First-principles data

tetragonal TiPbO3 in P4mm, #99 (+1.2% uniaxial strain along [001]) was studied in DFT (PBE), where its average transverse strain equals -0.217 %.
2H delafossite AlAuO2 was studied in PBE+D3(BJ)+U, where its frequency of the lowest Γ-point optical mode (negative values denote imaginary frequencies) equals 56.99 cm⁻¹.
InGa2N3 in R3 was studied in DFT (PBE), where its hole eff. mass (directional harmonic avg.) equals 0.245 m_0.
An ultrathin sheet of GaS (+1.5% uniaxial strain in its plane, at right angles to a shortest lattice vector, other dimensions held) was studied in HSE06@PBE, where its computed direct band gap equals 3.655 eV.
Within DFT (PBE), Sn2SeTe3 in P3m1, #156 (remark: doubtful: it includes the strain energy of another functional's geometry) is found to have a ΔH_f of -0.06 eV per atom.
Within DFT-LDA, GaScN2 in P3m1, #156 (on the lattice of InGaN2) is found to have a computed electronic band gap of 2.25 eV.
Within DFT (PBEsol), Zn3Mn2VTi2 in Amm2, #38 (remark: doubtful) is found to have a d_max from Ti to its first coordination shell of 3.247 Å.
Within DFT (PBEsol), Ni2GeSi in Pmc2_1, #26 (+3% biaxial strain in the (001) plane, other dimensions held) is found to have a D(E) averaged from about 0.2 eV below to about 0.2 eV above E_F of 0.313 states/eV per atom.
Within DFT (PBEsol), face-centered cubic Ag is found to have a D(E) averaged from about 0.2 eV below to about 0.2 eV above E_F of 0.263 states/eV per atom, a mean Fermi speed of 14.16 10⁵ m/s, a Voigt–Reuss–Hill shear modulus of 34.89 GPa, a VRH-averaged elastic modulus E of 95.40 GPa, an elastic stiffness constant C11 of 144.3 GPa and an elastic stiffness constant C12 of 107.2 GPa. In the lab, Ag (Fm-3m) shows a shear modulus of 30.3 GPa (fcc), a Young's modulus of 82.7 GPa (293 K, isotropic aggregate), a C11 of 124 GPa (single crystal, 300 K) and a C12 of 93 GPa (cubic, single crystal, 298 K, adiabatic).
Within DFT (PBEsol), AlCuNi in F-43m, #216 (on the lattice of PtCuAl) is found to have a magnetic moment per atom of 0.00 μB/atom.
Within PET-OMat-S (machine-learned potential), ZrSn3S8 in R-3m (+1.6% uniaxial strain along [0001], other dimensions held) (remark: without LO-TO splitting) is found to have an ω_max(Γ) of 310 cm⁻¹.
Ag2Li in P6/mmm, #191 was studied in DFT (PBEsol) (remark: without LO-TO splitting), where its ω_max(Γ) equals 241 cm⁻¹.
Within DFT (PBEsol), HgMg3STe3 in Pmm2, #25 (+1% uniaxial strain along [100], other dimensions held) is found to have an effective mass of electrons of 0.15 m_0.
Within PET-OMAD-S (machine-learned potential), BiCuAgPd in P3m1, #156 is found to have a B_0 of 93 GPa.
NbIrS in Pmn2_1, #31 was studied in HSE06@PBE, where its computed electronic band gap equals 0.97 eV.
Within PBE+U, InFe6O8 in Fm-3m, #225 is found to have a magnetic moment per atom of 1.53 μB/atom.
Within PBE+D3(BJ), ZrHf2Se6 in P-3m1, #164 is found to have a frequency of the lowest Γ-point optical mode (negative values denote imaginary frequencies) of 20.89 cm⁻¹.
Within r2SCAN meta-GGA, SnHfSr2O6 in Fm-3m, #225 is found to have a D_calc of 6.925 g/cm³, a mean distance to the closest neighbouring atom of 2.210 Å, a unit-cell edge length a of 8.170 Å and an average Hf-site bond length (6 nearest neighbors) of 2.045 Å.
Within HSE06@PBE, an ultrathin sheet of WTe2 (-1.6% uniaxial strain in its plane, at right angles to a shortest lattice vector) (remark: doubtful: the step to a band edge, which was taken from another method's bands, may not hold here) is found to have a computed electronic band gap of 1.70 eV.
Within AM05, Si6C5Ge in P3m1, #156 (at 4.5 GPa) is found to have a D(E) averaged from about 0.4 eV below to about 0.4 eV above E_F of 0.152 states/eV per atom.
C15 TiCo2 in Fd-3m was studied in DFT (PBEsol), where its volume per atom equals 11.7 A^3/atom. Experiment gives it a volume of 12.55 Å³/atom (diffraction).
HgSiN2 in P3m1, #156 (at 10 GPa) was studied in PET-OMAD-S (machine-learned potential), where its volume per atom equals 11.6 A^3/atom.
NiPtCoFe3 in P3m1, #156 was studied in EAM (force field), where its volume per atom equals 11.5 A^3/atom.
Within optB88-vdW, TiZrBa2O6 in P4/mmm, #123 (+1.5% uniaxial strain along [110]) is found to have a computed direct band gap of 1.982 eV.